DFT results

DFT (PBEsol) predicts that Co<sub>6</sub>RuPtC<sub>2</sub> [#123] (remark: doubtful) has a magnetic moment of 0.70 μB/atom.
PBE+rVV10L+U predicts that AgCrS2 [R3m] has a magnetic moment of 0.75 μB/atom.
DFT (PBE) predicts that Co<sub>2</sub>PtNi [#47] has a magnetic moment of 1.13 μB/atom.
PBE+U gives EuCo<sub>9</sub>Au<sub>4</sub> [#140] a magnetic moment of 0.61 μB/atom.
DFT (PBE) predicts that Sr<sub>3</sub>NbRu<sub>2</sub>O<sub>9</sub> [#65] (+2% biaxial strain parallel to (001), zero out-of-plane strain) has a magnetic moment of 0.18 μB/atom.
r2SCAN meta-GGA predicts that FePd [Pm-3m] (at 4.5 GPa) (remark: not the ground state) has a magnetic moment of 1.76 μB/atom. In experiments on Fe0.5Pd0.5 (alloy, Fm-3m) at ambient pressure, the saturation moment per atom is 1.586 μB.
HSE06 hybrid DFT predicts that cubic perovskite bismuth ferrite has a magnetic moment of 1.00 μB/atom. Measurements on BiFeO3 (perovskite) find a saturation moment per atom of 0.01 μB (in a saturating field, 5 K, weak ferromagnetism of canted antiferromagnet, epitaxial film, SQUID magnetometry).
rVV10 gives Hf<sub>3</sub>Co<sub>3</sub>GeSi<sub>2</sub> [#174] a magnetic moment of 0.08 μB/atom.